First-principles data

Formula & Symmetry & Functional & Remark & Calculated Eg [eV] & expt. \\
\hline
Ba6Si & R-3 & r2SCAN & - & 0.00 & - \\
MgAl2SiN4 & Pmn21 & GW (G0W0@r2SCAN) & - & 6.43 & - \\
InMoO3 & R3c & r2SCAN & - & 0.34 & - \\
NiS (nickel monosulfide) & P4/nmm & r2SCAN+rVV10 & - & 0.00 & NiS (hexagonal NiAs-type, low-temperature phase, P63/mmc): band gap = 0.15 eV (single crystal, optical reflectivity) \\
CaThAu2Sn2 & P-4m2 & HSE06 & without spin-orbit coupling & 0.19 & - \\
Pd5Te3 & P21 & r2SCAN+rVV10 & - & 0.00 & - \\
Zn3TeO6 (zinc orthotellurate) & C2/c & HSE06 & - & 3.22 & - \\
Zr2CuGe2 & C2/m & HSE06 & - & 0.00 & - \\
CdTeO2F2 & Cmcm & HSE06 & - & 4.97 & - \\
Li3Ni2RuO6 & C2 & r2SCAN+U & - & 1.29 & - \\
MnNBr & Pmmn & HSE06 & - & 0.30 & - \\
Li3MnAl3O7 & P21 & r2SCAN+U & - & 3.18 & - \\
In2Al & Immm & r2SCAN & - & 0.00 & - \\
Ba4SiP4 & P-421c & LAK & - & 1.49 & - \\
Ag2Co(SO4)F3 & P1 & r2SCAN & - & 0.44 & - \\
LiSi2N3 & Cc & HSE06 & - & 4.39 & LiSi2N3 (Cmc21): band gap = 6.4 eV (powder) \\